DFT (r2SCAN) run on Sr₆Ca₂YO₉ (space group P-3m1, trigonal) finished: phonon-limited resistivity at 300 K along the best direction in r2SCAN, with any correction for spin-orbit coupling = 89.14 μΩ cm
DFT (r2SCAN) run on Sc₂ZrN₂ (space group Immm, orthorhombic) finished: phonon-limited resistivity at 300 K along the best direction in r2SCAN, with any correction for spin-orbit coupling = 19.58 μΩ cm
DFT (r2SCAN) run on C40 TiSi2 (space group P6222), spin-orbit: if heavy finished: phonon-limited resistivity at 300 K along the best direction in r2SCAN, with any correction for spin-orbit coupling = 12.34 μΩ cm, ratio of the highest to the lowest resistivity by direction in r2SCAN, with any correction for spin-orbit coupling = 1.42, phonon-limited resistivity at 77 K by Ziman's formula in r2SCAN, with any correction for spin-orbit coupling = 0.87 μΩ cm, rise of the phonon-limited resistivity with temperature at 300 K in r2SCAN, with any correction for spin-orbit coupling = 0.424 % per K, Drude lifetime of the electrons at 300 K = 14.1 fs, plasma energy in r2SCAN = 5.04 eV [experiment: TiSi2 (Fddd): plasma energy = 4.2 eV (Drude fit to optical constants)]
DFT (r2SCAN) run on CoNi2Ga2Ge (space group Amm2), spin-orbit: if heavy finished: phonon-limited resistivity at 300 K along the best direction in r2SCAN, with any correction for spin-orbit coupling = 2.64 μΩ cm, ratio of the highest to the lowest resistivity by direction in r2SCAN, with any correction for spin-orbit coupling = 14.48, phonon-limited resistivity at 77 K by Ziman's formula in r2SCAN, with any correction for spin-orbit coupling = 0.97 μΩ cm, rise of the phonon-limited resistivity with temperature at 300 K in r2SCAN, with any correction for spin-orbit coupling = 0.368 % per K, Drude lifetime of the electrons at 300 K in r2SCAN, with any correction for spin-orbit coupling = 26.0 fs, plasma energy in r2SCAN, with any correction for spin-orbit coupling = 5.26 eV